compound  symmetry  system  theory  remark  result  experiment
monoclinic S4TaZr  P2/m, no. 10  2D slab, 1 layer  PBE+D3(BJ)  -  cleaving energy 0.50 J m⁻²  -
P-AuBr  -  2D slab, 3 layers  DFT (LDA)  doubtful  hole effective mass m_h* harmonically averaged over directions 0.678 m0  -
monoclinic ordered Hf0.6Zr0.4N  C2/m, no. 12  neutral nitrogen vacancy (next to 3 Hf and 3 Zr), 30-atom cell, from the pure elements  r2SCAN+rVV10  doubtful: it includes the strain energy of another functional's geometry  defect formation enthalpy ΔH_f 3.76 eV  -
zinc-blende MgO  -  -  MS2  doubtful: it includes the strain energy of another functional's geometry  ΔE_f -2.75 eV atom⁻¹  MgO (Fm-3m): formation enthalpy -601 kJ/mol, or -3.11 eV/atom (298 K)
wurtzite BeO  P63mc, no. 186  under +2.4% of biaxial strain in the (0001) plane  DFT (r2SCAN)  -  calculated maximum bandgap in the neighbourhood of the Fermi energy 7.780 eV; calculated occupied-unoccupied gap 7.780 eV  unstrained BeO (P63mc): band gap 10.5 eV (300 K, average over anisotropy)
GaBNP  R3m  (11-20) surface, 9.6 Å film  DFT (PBE)  -  mean nearest-neighbour distance 1.733 Å; film thickness (nucleus to nucleus) 8.489 Å; shortest nearest-neighbor distance 1.419 Å  -
Si2C  C2221  (010) surface, 11.0 Å film  DFT (PBE)  doubtful: the cells may differ in a second way, such as a distortion that only some of them made, so their differences needn't come from the stated change  surface formation energy 1.31 J m⁻²  -
Bi2S3  -  Sb substituting for S (3-fold site) in a sheet, 1 in 18  DFT (PBEsol)  doubtful  E_vac − E_CBM 5.16 eV  -
triclinic ordered Ta0.5Nb0.5WSi4  P-1, no. 2  -  PET-MAD-S 1.6 (machine-learned potential)  -  ΔE_f -0.36 eV atom⁻¹  -
MnB2  P6/mmm  neutral B vacancy, 24-atom cell  DFT (PBE)  not the ground state  density of electronic states g(E) within roughly 0.4 eV on either side of the Fermi level 0.400 states/eV per atom; spin polarization near E_F -1.98 %; M_tot per cell 14.14 Bohr magnetons; maximum local spin moment 1.837 Bohr magnetons  -
hexagonal B2Mo  P63/mmc, no. 194  neutral boron vacancy (site 3 of 3), 48-atom cell  DFT (r2SCAN)  -  average displacement of first-nearest-neighbor atoms away from the defect site -0.068 Å; maximum host-atom displacement Δr_max 0.068 Å  -
monoclinic Al9NbTi2  C2/m, no. 12  -  DFT (r2SCAN)  -  density of electronic states g(E) within roughly 0.4 eV on either side of the Fermi level 0.329 states/eV per atom  -
tetragonal ordered Sn0.5Ge0.5Te  P4/mmm, no. 123  -  DFT (PBE)  -  calculated occupied-unoccupied gap 0.000 eV  -
CoO2Pt delafossite  -  (11-20) slab, 7.0 Å film  DFT (PBEsol)  -  surface formation energy 1.75 J m⁻²  -
tetragonal N4NbTi3  I4/mmm, no. 139  (100) slab, 4.3 Å film  DFT (PBE)  -  mean nearest-neighbour distance 2.084 Å; film thickness (nucleus to nucleus) 2.426 Å; shortest nearest-neighbor distance 2.069 Å  -
ordered AlTe0.5Se0.5  -  neutral selenium vacancy in a sheet, 36-atom cell  PBE+D3(BJ)  doubtful  ionization potential 5.24 eV  -
TaNb2HfC3  R3m  -  PET-OMAD-S (machine-learned potential)  -  cell volume per atom 12.7 A^3/atom  -
ordered Zr0.5Ti0.5Te1.75Se0.25  -  2D slab  revPBE  doubtful  work function φ 4.70 eV  -
fcc Cu  -  (001) slab, 7.3 Å film  DFT (r2SCAN)  -  work function φ 4.52 eV  work function 4.6 eV (single crystal, (001) face)
monoclinic ordered Hf0.5Zr0.5SSe  Cm, no. 8  2D slab, 1 layer  PBE+D3(BJ)  -  hole effective mass m_h* harmonically averaged over directions 0.203 m0  -
WN  P63mc  -  DFT (PBE)  -  density of electronic states g(E) within roughly 0.4 eV on either side of the Fermi level 0.660 states/eV per atom  -
GeSi2N4  P21/m  (010) surface, 6.0 Å film  DFT (PBEsol)  -  calculated E_g (direct) 1.670 eV  -
monoclinic Co2Fe3Ni7  P2/m, no. 10  -  MACE-MPA-0 (machine-learned potential)  -  bulk modulus B 201 GPa  -
monoclinic BCsSe3  P21/c, no. 14  (001) slab, 5.9 Å film  DFT (PBEsol)  -  surface formation energy 0.24 J m⁻²  -
CdTe  -  (10-10) film, about 12 Å thick  revTPSS  -  ionization potential 5.30 eV  -
monoclinic Pt3Se5Te  Cm, no. 8  neutral selenium vacancy (site 4 of 5), 27-atom cell, from the pure elements  PET-MAD-S 1.6 (machine-learned potential)  doubtful: it includes the strain energy of another functional's geometry  defect formation enthalpy ΔH_f 1.64 eV  -
monoclinic AgCuO2  C2/m, no. 12  (010) slab, 5.7 Å film  DFT (PBE)  -  density of electronic states g(E) within roughly 0.2 eV on either side of the Fermi level 0.666 states/eV per atom  -
monoclinic CaCH2O3Cl  C2/m, no. 12  lanthanum dopant on a calcium site, 1 in 4  SCAN  -  M_tot per cell 1 Bohr magnetons; maximum local spin moment 0.151 Bohr magnetons  -
monoclinic Pb2Se3Sn  P2/m, no. 10  neutral selenium vacancy (site 4 of 4), 24-atom cell, from the pure elements  PET-OMAD-S (machine-learned potential)  -  defect formation enthalpy ΔH_f 2.09 eV  -
tetragonal ordered Hf0.25Zr0.75O2  P-4m2, no. 115  nitrogen dopant on an oxygen site (site 2 of 4), 6.25% N  DFT (PBEsol)  -  cell length a 3.585 Å; c lattice constant 10.33 Å; average distance from the dopant site to its 2 nearest neighbors 2.105 Å; per-atom volume change ΔV/V_0 0.346 %  -
In2Al3As4Sb  Cm  -  r2SCAN0  -  calculated maximum bandgap in the neighbourhood of the Fermi energy 0.956 eV; calculated occupied-unoccupied gap 0.956 eV  -
orthorhombic Nb2O5  Pmmn, no. 59  -  DFT (PBEsol)  -  cell volume per atom 13.9 A^3/atom  Nb2O5 (C2/c): volume 11.91 Å³/atom (diffraction)